[r²SCAN] YOs2RhB2 (Cmmm), (111) face: surface energy = 2.5 J/m²
[r²SCAN] DyCoSi3 (I4mm): volume = 15 Å³ per atom
[GGA-PBE] SrRuSi (P4/nmm), (001) surface: surface energy = 0.2 J/m²
[GGA-PBE] BaNiSn3 (I4mm): computed band gap = 0.0 eV
[r2SCAN+rVV10] Na2CoIrS4 (P2/m), (10-1) face, NSP calculation: surface energy = 0.8 J/m²
[r2SCAN+rVV10] MgI (P-3m1): volume = 37 Å³ per atom
[HSE] orthorhombic Ca2Si (Pnma): computed band gap = 0.7 eV; vs measured: band gap 0.9 eV (298 K)
[r²SCAN] Eu2NH2 (P-3m1) (remark: the magnetic order is undecided): largest atomic moment = 6.34 μB, magnetisation = 0.00 T, size of the spin polarisation at Fermi level = 0.0 %, lead of parallel spins over the best other order = -1 meV per magnetic atom
[GGA-PBE] CrB-type NbB (Cmcm), (130) face: surface energy = 3.3 J/m²
[r²SCAN] Li2ZnSiO4 (Pc): formation energy = -2.5 eV per atom
[r²SCAN] Co4Zn3Ge3 (P-3m1): formation energy = 0.0 eV per atom
[r²SCAN] MgZnO2 (R-3m): magnetic moment = 0.0 μB per atom
[r²SCAN] tetragonal Ba2YCu3O6 (P4/mmm): volume = 15 Å³ per atom; vs measured: volume 14.75 Å³/atom (diffraction)
[r²SCAN] half-Heusler ZrPdGe (F-43m): formation energy = -0.9 eV per atom
[HSE06+D3] FrSbO3 (R-3): computed band gap = 4.3 eV
[r2SCAN+rVV10] CuSe3I (Pmna): density = 5.33 g/cm³, energy above competing phases = -2 meV/atom, cohesive energy = 2.85 eV/atom
[r2SCAN+rVV10] SrAgBi (P4/nmm): density = 7.65 g/cm³, cohesive energy = 3.23 eV/atom, states at Fermi level = 0.036 per eV per atom
[r²SCAN] VRe2Si2 (P4/mmm): computed band gap = 0.0 eV
[PBEsol] SiO2: α-quartz with 1 F and 2 H added, in charge state −1, structure 3d441f: energy from the start = -0.55 eV
[HSE] Al2SnO4 (R3): magnetic moment = 0.0 μB per atom
[HSE] MgCdP2O7 (P21/c): computed band gap = 5.5 eV
[r2SCAN+rVV10] Ba2NbO4 (I4/mmm), no spin: volume = 16 Å³ per atom
[r²SCAN] CaLaPtGe (Amm2): volume = 25 Å³ per atom
[r2SCAN+rVV10] ThTe3 (P21/m): density = 7.15 g/cm³, energy above competing phases = -24 meV/atom, cohesive energy = 4.63 eV/atom; vs measured: density 7.44 g/cm³ (monoclinic, X-ray)